Compound & Space group & Method & Remark & Average volume per atom [Å³ per atom] & measured \\
\hline
Ba5As2P & Ama2 & DFT (r2SCAN) & - & 37.2 & - \\
Sc$_3$ZnGa$_3$Ge$_2$ & P$\bar{6}$2m, No. 189 & DFT (r2SCAN) & - & 17.6 & - \\
SrZn$_2$GaPb & Fmm2, No. 42 & PET-OMAD-S (machine-learned potential) & - & 22.6 & - \\
ytterbium oxide bromide & P4/nmm, No. 129 & sX-LDA & - & 18.4 & volume 19.84 Å³/atom (diffraction) \\
aluminium monosulfide & Fm$\bar{3}$m, No. 225 & PET-OMat-S (machine-learned potential) & - & 17.7 & - \\
Bi6Sb3AsSe4 & P1 & DFT (r2SCAN) & - & 31.7 & - \\
TaSn$_2$S$_2$Se$_4$ & C2/m, No. 12 & r²SCAN+D3(BJ) & - & 24.4 & - \\
dihafnium nitride & Pnnm, No. 58 & PET-OMat-S (machine-learned potential) & doubtful: it relaxed to a cell whose proportions differ from the given one's by over 8% & 15.5 & - \\
Ta$_2$Nb$_3$Ge & Cmmm, No. 65 & DFT-PBEsol & - & 17.1 & - \\
CsRbNa4AsP & C2 & SevenNet-0 (machine-learned potential) & doubtful: it relaxed to a cell whose proportions differ from the given one's by over 8% & 33.4 & - \\
Hg$_4$TeSO$_8$ & P2, No. 3 & MACE-MPA-0+D3(BJ) (machine-learned potential) & - & 18.8 & - \\
ScCr$_2$Te$_4$ & C2/m, No. 12 & DFT (r2SCAN) & - & 26.7 & - \\